{"compound": "AsGaNa", "space_group": "C2/m", "system": "[001], [010] shear strain component = +3.38%", "method": "PET-MAD-S 1.6 (machine-learned potential)", "softest optical mode frequency at q = 0 (negative if unstable) [cm-1]": 84.05}
{"compound": "Sb2TlO4F", "space_group": "C2/m", "method": "DFT (PBEsol)", "V/N [Å3/atom]": 14}
{"compound": "Sr4ZnCdBi4", "space_group": "Cm", "system": "+3.6% biaxial strain in the (001) plane", "method": "r2SCAN meta-GGA", "strain energy [meV/atom]": 15.96, "mean in-plane stress (negative in compression) [GPa]": 2.017}
{"compound": "F₆NO₂Pt", "space_group": "Cmmm", "system": "1 GPa", "method": "r2SCAN+D3(BJ)", "volume strain ε_V [%]": -3.989}
{"compound": "As₃Cs₂Mg₄Na₂Sb", "space_group": "I4mm", "method": "r2SCAN meta-GGA", "static k value": 12}
{"compound": "NOSb", "space_group": "Cc", "method": "HSE06 hybrid DFT", "V/N [Å3/atom]": 21}
{"compound": "BeHg₃Se₂Te₂", "space_group": "R3m", "method": "r2SCAN meta-GGA", "V/N [Å3/atom]": 29}
{"compound": "PtRu", "space_group": "R-3m", "system": "same cell size and shape as PtCu", "method": "r2SCAN meta-GGA", "in-plane ρλ product [10⁻¹⁶ Ω m²]": 4.085, "ρλ along the c-axis [10⁻¹⁶ Ω m²]": 3.716}
{"compound": "MoSSe", "space_group": "Pmn2₁", "method": "r2SCAN+rVV10", "density [g/cm^3]": 5.784, "mean nearest-neighbour (NN) spacing [Å]": 2.451, "unit-cell parameter a [Å]": 3.225, "unit cell dimension b [Å]": 5.892, "c-axis lattice parameter [Å]": 12.51, "avg. NN distance at the Mo site (6 neighbors) [Å]": 2.501}
{"compound": "AsGa₆N₂P₃", "space_group": "P3m1", "method": "HSE03", "calculated band-gap energy [eV]": 0.0}
{"compound": "Sn₃Te₈Ti", "space_group": "P2/m", "method": "rVV10", "Te–neighbour distance averaged over the 3 closest atoms [Å]": 3.035}
{"compound": "Ba₂BiO₆Ta", "space_group": "R-3", "method": "PBEsol0", "calculated band-gap energy [eV]": 4.3, "lab value": "Ba2BiO6Ta (R-3): band gap 3.2 eV (film, 40 nm, optical absorption)"}
{"compound": "AsC₂Hf₄In", "space_group": "P-6m2", "method": "MACE-MPA-0 (machine-learned potential)", "G_Hill [GPa]": 85.12, "Young's modulus (Voigt–Reuss–Hill average) [GPa]": 213.9, "elastic stiffness c11 [GPa]": 249.8, "elastic stiffness c12 [GPa]": 93.30, "elastic stiffness c13 [GPa]": 95.21, "elastic stiffness c33 [GPa]": 249.6}
{"compound": "Bi3SbS4Te2", "space_group": "Cm", "method": "rVV10", "hole effective mass (harmonic mean over directions) [m_0]": 0.867, "G_Hill [GPa]": 21.89, "Young's modulus (Voigt–Reuss–Hill average) [GPa]": 55.18, "ω_max(Γ) of the simulation cell [cm-1]": 232.6, "Hill-averaged Poisson ratio": 0.261}
{"compound": "SSeTe₂Zn₄", "space_group": "Amm2", "method": "DFT (PBEsol)", "average electron effective mass [m_0]": 0.11}
{"compound": "AgCaSn₃", "space_group": "I4mm", "method": "HSE06 hybrid DFT", "softest optical mode frequency at q = 0 (negative if unstable) [cm-1]": 25.53}